Computed values

Sc2GaAlO6 (Cm) was studied in DFT-LDA (remark: without LO-TO splitting), where its ω$_{max}$(Γ) equals 833 cm-1. Within PET-OMat-S (machine-learned potential), B$_3$Ga$_2$N$_6$Sc (No. 156) (remark: without LO-TO splitting) is found to have an ω$_{max}$(Γ) of 1155 cm-1. Within DFT (PBEsol), nickel tungstate (NiWO$_4$) (No. 13) (+3% axial strain along [100] at fixed cross-section) (remark: not the ground state; without LO-TO splitting) is found to have an ω$_{max}$(Γ) of 810 cm-1. In experiments on unstrained NiWO4 (wolframite, monoclinic, P2/c), the highest zone-centre phonon is 891 cm⁻¹ (powder, Raman). Within r2SCAN meta-GGA, a two-dimensional crystal of ordered In$_{0.5}$Ga$_{0.5}$S (cell parameters taken from InGaSe$_2$) (remark: without LO-TO splitting) is found to have an ω$_{max}$(Γ) of 297 cm-1. Within MEAM (force field), CoFeNi$_2$ (No. 25) (remark: without LO-TO splitting) is found to have an ω$_{max}$(Γ) of 313 cm-1. BaSeS (Cc) was studied in PBE+D3(BJ) (remark: without LO-TO splitting), where its ω$_{max}$(Γ) equals 327 cm-1. B$_4$Ir$_6$LaLu (No. 191) was studied in PET-OMat-S (machine-learned potential) (remark: without LO-TO splitting), where its ω$_{max}$(Γ) equals 717 cm-1. RuGe (Pm-3m) was studied in DFT (PBEsol) (remark: without LO-TO splitting), where its ω$_{max}$(Γ) equals 171 cm-1. A two-dimensional crystal of aluminum nitride (AlN) (under an in-plane biaxial strain of -0.8%) was studied in PET-OMat-S (machine-learned potential) (remark: without LO-TO splitting), where its ω$_{max}$(Γ) equals 888 cm-1. B$_8$FeMn (No. 12) was studied in PET-OMat-S (machine-learned potential) (remark: without LO-TO splitting), where its ω$_{max}$(Γ) equals 952 cm-1. ordered In$_{0.75}$Al$_{0.25}$P (No. 215) ((001) in-plane biaxial strain of +2.4%) was studied in r2SCAN+D3(BJ)-ATM (remark: without LO-TO splitting), where its ω$_{max}$(Γ) equals 389 cm-1. ordered K$_{0.5}$Li$_{0.5}$S (No. 156) was studied in SevenNet-0+D3(BJ) (machine-learned potential) (remark: without LO-TO splitting), where its ω$_{max}$(Γ) equals 501 cm-1.